Calculated properties

cadmium(II) sulfide in P42/mnm, uniaxial [110] strain of -1.2% | DFT (r2SCAN) | cell length a 7.097 Å | c 4.216 Å | ρ 4.519 g/cm^3 | mean nearest-neighbor separation 2.514 Å | minimum distance from S to its nearest neighbors 2.511 Å | distance from S to its farthest first-shell neighbor 2.581 Å; vs experimental value: unstrained CdS (hexagonal, P63mc): density = 4.82 g/cm³ (298 K)
La2LuAlO6 in R-3 | SevenNet-l3i5 (machine-learned potential) | ΔHf -3.39 eV per atom
HfTiS4 in P-3m1, +3.6% biaxial strain in the (0001) plane, other dimensions held | r²SCAN0 | theoretical Eg^dir 2.049 eV
Cd2MnI2Cl4 in C2/m | r²SCAN+rVV10 | average distance d_avg from I to the 3 nearest atoms 2.917 Å | average distance d_avg from Cl to the 3 nearest atoms 2.627 Å
Na2Bi2O2SSe in P4mm, ε = +1.5% along [001], all other strain components zero | PET-OMAD-S+D3(BJ) (machine-learned potential) | E(ε) − E(0) 1.175 meV per atom | tension-positive uniaxial stress 1.380 GPa
BePb4SSe4 in R3m | DFT-PBEsol | ΔHf -0.34 eV per atom
SrPt5 in P6/mmm, -2.4% biaxial strain in the (10-10) plane | CHGNet 0.3.0 (machine-learned potential) | E(ε) − E(0) 13.85 meV per atom | half-trace of the in-plane stress tensor (compression negative) -4.496 GPa
BeSe2 in Pa-3 | N12 | theoretical band gap 0.73 eV
B2 CoFe in Pm-3m, -3% biaxial strain in the (111) plane | DFT (LDA) (remark: without LO-TO splitting) | maximum zone-center phonon frequency (no LO-TO splitting) 284 cm-1
tetraarsenic triselenide in R-3m | r²SCAN+D3(BJ) (remark: without LO-TO splitting) | maximum zone-center phonon frequency (no LO-TO splitting) 287 cm-1
Mg2RhIn3 in R-3m | r²SCAN+SOC | ΔHf -0.19 eV per atom
Li3PSe3S in Cm | HSE06+BSE | binding energy of the first direct exciton 0.676 eV
KBaAgVSe4 in I-4 | DFT (r2SCAN) | magnetic moment per atom 0.12 μB/atom
Sr2Ru4Si3Ge in Amm2 | hybrid DFT (HSE06) | density of electronic states g(E) within roughly 0.2 eV on either side of the Fermi level 0.142 states/eV per atom
TiTaSnSe6 in P3m1 | r²SCAN+D3(BJ) | density of electronic states g(E) within roughly 0.2 eV on either side of the Fermi level 0.328 states/eV per atom
CoGa2Se4 in I-42m | hybrid DFT (HSE06) | ΔHf -0.74 eV per atom
IrAgCuAl in F-43m | PET-OMat-S (machine-learned potential) | Hill-averaged shear modulus GH 30.76 GPa | aggregate Young's modulus Y (VRH) 86.82 GPa | C11 166.6 GPa | C12 161.6 GPa | C44 90.83 GPa | Poisson's ratio (Hill) 0.411
K2AcSbS4 in P2/m | BLYP (remark: doubtful) | hole conductivity effective mass (directional harmonic mean) 1.246 m₀
CsNa2As in Fm-3m | PET-OMat-S (machine-learned potential) (remark: without LO-TO splitting) | maximum zone-center phonon frequency (no LO-TO splitting) 133 cm-1
ordered Hf0.5Ti0.5Sn2 in I422 | DFT (r2SCAN) | density of electronic states g(E) within roughly 0.4 eV on either side of the Fermi level 0.509 states/eV per atom
Ra2LaMoO6 in Fm-3m, (001) in-plane biaxial strain of -1.5% | hybrid DFT (HSE06) | theoretical band gap 0.00 eV
CdPb2I6 in C2/m, on the lattice of MgPb2I6 | rVV10 | wavenumber of the lowest-lying optical phonon at the Brillouin zone centre (negative if imaginary) 14.03 cm-1
diniobium trioxide in C2/c | DFT (LDA) | atomic volume 11.2 Å3/atom
ordered Cd0.6Zn0.4S0.2Se0.8 in R3m | SevenNet-l3i5 (machine-learned potential) | compression modulus 50 GPa
ordered Sr0.5Ca0.5Br in R-3m, uniaxial [1-100] strain of -3% | DFT (r2SCAN) | density of electronic states g(E) within roughly 0.2 eV on either side of the Fermi level 0.560 states/eV per atom | Fermi-surface average of vF 3.170 10⁵ m/s | E(ε) − E(0) 1.745 meV per atom | tension-positive uniaxial stress -0.504 GPa
RbVCl3 in P63/mmc | DFT-PBEsol (remark: not the ground state; doubtful: the cells may be in different spin or electronic states, so their differences needn't come from the stated change) | atomic volume 24.1 Å3/atom; vs experimental value: volume = 25.77 Å³/atom (diffraction)
Zr2TiSn in P4/mmm | HISS (remark: doubtful: the cell and its end members may not have kept one structure) | formation energy referenced to the Pm-3m phases of Ti3Sn and Zr3Sn 22.77 meV per atom
RbScO2 in I-42d | WC | theoretical band gap 3.48 eV
MgCu2Se2 in R-3m | hybrid DFT (HSE06) | cell length a 3.962 Å | c 20.09 Å | ρ 5.641 g/cm^3 | mean nearest-neighbor separation 2.505 Å
SrCuAsF in P4/nmm | DFT (LDA) | density of electronic states g(E) within roughly 0.2 eV on either side of the Fermi level 0.385 states/eV per atom
BaCu2O2 in I41/amd, P = 6 GPa | DFT-PBEsol | wavenumber of the lowest-lying optical phonon at the Brillouin zone centre (negative if imaginary) 35.74 cm-1 | directionally averaged lattice thermal conductivity κL at room temperature 2.075 W m-1 K-1 | κL perpendicular to c at room temperature 2.323 W m-1 K-1 | κph ∥ c at room temperature 1.581 W m-1 K-1 | directionally averaged lattice thermal conductivity at room temperature without isotope scattering 2.081 W m-1 K-1
ordered W0.5Mo0.5GeSi in Cm | DFT-PBEsol | density of electronic states g(E) within roughly 0.2 eV on either side of the Fermi level 0.149 states/eV per atom | Hill-averaged shear modulus GH 170.1 GPa | aggregate Young's modulus Y (VRH) 399.5 GPa | direction-averaged Drude plasma frequency 2.608 eV | orientation-averaged ρλ product 43.73 10⁻¹⁶ Ω m² | Poisson's ratio (Hill) 0.174